compound	symmetry	method	remark	bulk modulus B [GPa]	observed
TiV2MoO6	R3, no. 146	GGA-PBEsol	-	222	-
LaRh2Zn4	I4/mmm, no. 139	HSE	-	117	-
ordered IrAsTe0.5Se0.5	P21, no. 4	GGA-PBEsol	-	165	-
HgIn4Sb4S	R3m, no. 160	SevenNet-0+D3(BJ) (machine-learned potential)	-	40	-
Li2InYSe4	P2/m	GGA-PBEsol	-	45	-
Mg5Si	P-62m, no. 189	PET-MAD-S 1.6 (machine-learned potential)	-	41	-
Nb3MoW	Cmcm, no. 63	PET-OMAD-S (machine-learned potential)	-	193	-
TaMoCo2	Cmmm, no. 65	PET-OMAD-S (machine-learned potential)	-	246	-
AgCoS2	C2/m	PET-OMat-S+D3(BJ) (machine-learned potential)	-	101	-
LaMgAg2In2	P-3m1	HSE	-	60	-
ordered PtTe0.5S1.5	P-3m1, no. 164	HSE06+D3(BJ)	doubtful: it relaxed to a cell whose proportions differ from the given one's by over 8%	66	-
NbCu	P4/mmm, no. 123	BEEF-vdW	-	155	-
Pb4MgS3Se2	I4mm, no. 107	PET-OMAD-S (machine-learned potential)	-	50	-
CdBe4Te5	I-4m2	GGA-PBEsol	-	56	-
Ga4PNSb2	Pmm2, no. 25	SevenNet-0 (machine-learned potential)	doubtful: it relaxed to a cell whose proportions differ from the given one's by over 8%	44	-
TaMo	Cmmm, no. 65	PET-OMAD-S (machine-learned potential)	-	218	-
AlNb2MoW2	C2/m, no. 12	GGA-PBEsol	-	225	-
CuAu-ordered copper indium telluride	P-4m2, no. 115	PET-OMAD-S (machine-learned potential)	-	48	CuInTe2 (I-42d): bulk modulus = 45 GPa (at room temperature)
SbAs3O4F4	P1, no. 1	r2SCAN+D3(BJ)	-	12	-
Ta2WNb2	I4mm, no. 107	PET-OMat-S (machine-learned potential)	-	196	-
RbSnH	Ama2, no. 40	PET-OMAD-S (machine-learned potential)	-	13	-
Pb3Si4	R-3m	GGA-PBEsol	-	50	-
TaWNb2P4	Fmm2, no. 42	PET-OMat-S (machine-learned potential)	-	195	-
TlCdAsCl6	P312, no. 149	MACE-MPA-0 (machine-learned potential)	-	15	-
Ba2Ag3P	Pmm2, no. 25	PET-OMat-S (machine-learned potential)	-	40	-
HfV2Al3In	Fmm2, no. 42	PET-OMat-S (machine-learned potential)	-	119	-
NaRhS2	R-3m	GGA-PBEsol	-	72	-
SrLa2Se4	Fd-3m	GGA-PBEsol	-	44	-
CaPb2SnTe4	P2/m, no. 10	GGA-PBEsol	-	44	-
ordered Sr0.5Ca0.5RuGe	P4mm, no. 99	PET-OMAD-S (machine-learned potential)	-	53	-
W3Ta	P4/mmm	PET-OMAD-S (machine-learned potential)	-	266	-
LiZn2ScO4	I-42m, no. 121	GGA-PBEsol	-	107	-